r2SCAN0 gives GaAl2N3 in P3m1 a calculated energy band gap of 5.37 eV. In experiments on GaAl2N3 (alloy, P63mc), the band gap is 4.87 eV (film, optical transmittance and reflectance).